r2SCAN+rVV10 gives Hf3NbN4 (R-3m) a volume of 11 Å³ per atom.
PBEsol gives Ti2NbIn (Cmcm) a volume of 18 Å³ per atom.
r2SCAN+D3(BJ)-ATM gives Sr2SiO4 (Fddd) a volume of 15 Å³ per atom.
HISS gives Li4NpO5 (I4/m) a volume of 10 Å³ per atom.
r2SCAN gives Cs2MgCl4 (I4/mmm) a volume of 31 Å³ per atom. Experimentally, Cs2MgCl4 (Pnma) has a volume of 34.72 Å³/atom (diffraction).
SG4 predicts that ordered Hf0.5Ti0.5S2 (Imma) has a volume of 20 Å³ per atom.
MS0 predicts that NaLiTiF6 (P312) has a volume of 11 Å³ per atom.
r2SCAN gives ordered In0.5Ga0.5Sb (Pmn21) a volume of 32 Å³ per atom.